- BaSF (No. 64): HSE06 hybrid DFT calculated energy band gap 2.93 eV; vs expt.: BaSF (C2/m): band gap = 2.7 eV (optical reflectance)
- CaSr2As2 (No. 11): r2SCAN meta-GGA calculated energy band gap 1.85 eV
- V3O6H (No. 8): r2SCAN meta-GGA calculated energy band gap 0.00 eV
- Tl3CdSbO5 (P-1): r2SCAN+rVV10 calculated energy band gap 1.86 eV
- CsAgCl3 (I4/mmm): r2SCAN+rVV10 calculated energy band gap 0.00 eV
- KAsF6 (No. 166): r2SCAN0 calculated energy band gap 9.75 eV
- CuYBaTe3 (No. 63): GGA-PBEsol calculated energy band gap 0.37 eV
- AlBe2CuSe4 (No. 36): HSE06 hybrid DFT calculated energy band gap 2.96 eV
- Cu4Li4O5 (No. 107): r2SCAN meta-GGA calculated energy band gap 0.00 eV
- MgTl2Cl4 (No. 55): r2SCAN meta-GGA calculated energy band gap 3.18 eV
- BiAuK2 (No. 63): HSE06 hybrid DFT calculated energy band gap 1.45 eV
- LiAlSe2 (I-42d): HSE06 hybrid DFT calculated energy band gap 4.00 eV; vs expt.: LiAlSe2 (Pna21): band gap = 3.6 eV (powder, optical band gap)
- AuK2Sb (No. 63): HSE06 with spin-orbit coupling calculated energy band gap 1.39 eV
- InCrO3 (R3c): GGA-PBEsol calculated energy band gap 0.71 eV
- high-temperature cubic RbClO4: DD-r2SCANH with spin-orbit coupling calculated energy band gap 10.49 eV
- CsAg2TaS4 (Ama2): r2SCAN+rVV10 calculated energy band gap 2.48 eV
- NbRbO3 (No. 221): r2SCANh calculated energy band gap 2.62 eV
- HfZnLu2O6 (No. 36): an optimally tuned hybrid with spin-orbit coupling calculated energy band gap 5.95 eV
- orthorhombic NaOH: HSE06 hybrid DFT calculated energy band gap 4.97 eV
- MgCuYS3 (No. 63): HSE06 hybrid DFT calculated energy band gap 2.10 eV
- α-MnS (No. 225): HSE06 hybrid DFT calculated energy band gap 2.94 eV
- SnGaAu2 (No. 187): r2SCAN meta-GGA calculated energy band gap 0.00 eV
- Sc5Cs2SbS10 (No. 6): r2SCAN+rVV10 calculated energy band gap 1.17 eV
- Cs2S2O7 (No. 5): DD-r2SCANH with spin-orbit coupling calculated energy band gap 9.94 eV
- PaO2Cl (No. 63): HSE06 hybrid DFT calculated energy band gap 4.36 eV
- Pb4Te3Se (No. 160): HSE06 hybrid DFT calculated energy band gap 0.74 eV
- ZnBe3Tc2 (No. 194): r2SCAN meta-GGA calculated energy band gap 0.00 eV
- C-type Lu2Si2O7: HSE06 hybrid DFT calculated energy band gap 6.49 eV; vs expt.: optical gap = 7.15 eV (10 K, exciton peak in synchrotron VUV luminescence excitation)
- GaInCu2Se4 (No. 82): HSEsol calculated energy band gap 1.12 eV
- HfLu2CaO6 (No. 31), nonmagnetic calculation: r2SCAN meta-GGA calculated energy band gap 2.95 eV
- BiCaNa (No. 216): HSE06 hybrid DFT calculated energy band gap 1.61 eV
- CaN (No. 166): HSE06 hybrid DFT calculated energy band gap 0.00 eV